Simulation summary

PBEsol+D3 predicts that MgCdHg2Te4 (space group Cm) (remark: doubtful: it includes the strain energy of another functional's geometry) has a formation energy of -0.31 eV per atom.
PBEsol+DMFT predicts that Mg1 Ni2 Zr1 (space group Fm-3m) has a largest paramagnetic-state d-shell local moment at long times of 0.087 μB, a largest equal-time local magnetic moment of any d shell of 0.994 μB and a mass enhancement factor of 1.235.
r²SCAN+D3(BJ) gives As1 S4 Sc1 (space group P-1) a mass per unit volume of 3.033 g/cm3, a nearest-neighbor distance averaged over all atoms of 2.228 angstrom, a lattice parameter a of 6.381 angstrom, a b-axis length of 6.561 angstrom, a lattice constant c of 6.642 angstrom and an average nearest-neighbor distance around As (CN = 4) of 2.170 angstrom.
HSE06 hybrid DFT predicts that NiAu3Al8 (space group Pm-3m) (remark: doubtful) has a density of states N(E) averaged over approximately EF ± 0.4 eV of 0.259 states/eV per atom.
vdW-DF gives full-Heusler NbFe2Al (space group Fm-3m) (under biaxial strain of -1% in the (110) plane) an average volume per atom of 13.2 Å³ per atom.
PBEsol on HSE06 bands + spin-orbit coupling predicts that Se1 Zn1 (+3% uniaxial deformation along [110]) has an electron mobility (directional average, 300 K) of 714.8 cm²/(V s), an electron mobility along the stress direction at room temperature of 721.3 cm²/(V s), an average electron mobility perpendicular to the stress at room temperature of 711.5 cm²/(V s), a hole mobility μh at room temperature (averaged over directions) of 84.02 cm²/(V s), a longitudinal hole mobility μh (along the stress, T = 300 K) of 52.60 cm²/(V s) and a mean transverse hole mobility μh (⊥ loading axis, T = 300 K) of 99.73 cm²/(V s). Measurements on unstrained Se1 Zn1 (F-43m) find an electron mobility of 540 cm²/(V s) (300 K, drift mobility, purest material). Measurements on unstrained Se1 Zn1 (zincblende, F-43m) find a hole mobility of 28 cm²/(V s) (300 K, intrinsic).
r2SCAN meta-GGA gives C3 Mo2 W1 (space group Amm2) an average volume per atom of 10.4 Å³ per atom.
DFT (PBEsol) gives Au2 Sn1 Y1 (space group I4/mmm) a resistivity–mean free path product in the basal plane of 11.94 10⁻¹⁶ Ω m² and a c-axis resistivity–mean free path product of 11.93 10⁻¹⁶ Ω m².
HSE06 hybrid DFT predicts that As1 Bi2 S1 (space group R-3m) (remark: without LO-TO splitting) has a highest Γ-point phonon frequency of 168 cm⁻¹.
GFN1-xTB (tight binding) predicts that Al6 As5 Sb1 (space group P3m1) (under biaxial strain of +1.5% in the (0001) plane) has an energy relative to the unstrained structure of 3.778 meV atom⁻¹ and a ⟨σ∥⟩ (tension positive) of 1.776 GPa.
r2SCAN meta-GGA predicts that Al1 As1 In1 Sb1 (space group Pmm2) (-1.2% uniaxial deformation along [010]) has an energy relative to the unstrained structure of 1.077 meV atom⁻¹ and a σ (uniaxial, tension positive) of -1.013 GPa.
PET-MAD-S 1.6 (machine-learned potential) gives Ag1 Au1 Pd2 Sc2 (space group Amm2) an average volume per atom of 17.6 Å³ per atom.
r2SCAN meta-GGA predicts that Sr2Mg2Ag2Si3Ge (space group C2) has a minimum optical phonon frequency ω_min at the Γ point (imaginary modes negative) of 80.02 cm⁻¹.
r²SCAN+D3(BJ)-ATM gives K5 Na1 O2 Po1 (space group P4/mmm) an average volume per atom of 31.4 Å³ per atom.
DFT (PBEsol) predicts that As5 Ga1 Y4 (space group Imm2) has a Voigt–Reuss–Hill shear modulus of 4.52 GPa, a Hill-averaged Young's modulus of 13.08 GPa, a VRH Poisson's ratio of 0.449, an isotropic aggregate VP of 3.345 km s⁻¹ and a transverse sound velocity vt of the polycrystalline aggregate of 1.018 km s⁻¹.
DFT (PBEsol) gives K1 O4 Rb2 Tc1 (space group I-4) (under 7.5 GPa) an average volume per atom of 16.6 Å³ per atom.
DFT (PBEsol) gives Au2 Cd1 La1 Zn1 (space group F222) a density of states N(E) averaged over approximately EF ± 0.4 eV of 0.506 states/eV per atom, a highest zone-center phonon frequency of the computed cell of 170.0 cm⁻¹ and an enthalpy of mixing ΔH_mix from the I4/mmm end members LaAu2Zn2 and LaAu2Cd2 of 18.29 meV atom⁻¹.
r2SCAN meta-GGA gives Ti3CN2 (space group Immm) an electrical resistivity at 300 K of 15.5 μΩ cm.
HSE06 hybrid DFT gives Al5 Cu1 Zr1 (space group P4/mmm) (remark: without LO-TO splitting) a highest Γ-point phonon frequency of 333 cm⁻¹.
PET-MAD-S 1.6 (machine-learned potential) gives Br6 Na1 Rb1 Te1 (space group P312) a Voigt–Reuss–Hill shear modulus of 3.19 GPa, a Hill-averaged Young's modulus of 8.59 GPa, an elastic tensor component C11 of 17.56 GPa, an elastic tensor component C12 of 9.99 GPa, an elastic tensor component C13 of 7.47 GPa and an elastic tensor component C33 of 8.33 GPa.
TM gives Cu3 Te1 (space group Pm-3m) an average volume per atom of 14.3 Å³ per atom.
DFT (PBEsol) gives As1 Ga1 (space group P6_3/mmc) an average volume per atom of 18.8 Å³ per atom. In the lab, As1 Ga1 (F-43m) shows a volume of 22.59 Å³/atom (diffraction).
DFT (PBEsol) predicts that Zr2N2Se (space group P63/mmc) (at 4 GPa) has a calculated Eg of 0.29 eV.
r2SCAN meta-GGA predicts that wolframite-type MgMoO4 (space group P2/c) (under biaxial strain of -2.4% in the (001) plane) has a lattice parameter a of 4.577 angstrom, a b-axis length of 5.563 angstrom, a lattice constant c of 4.969 angstrom, a mass per unit volume of 4.836 g/cm3, a nearest-neighbor distance averaged over all atoms of 1.848 angstrom and a min. O–1NN distance of 1.770 angstrom.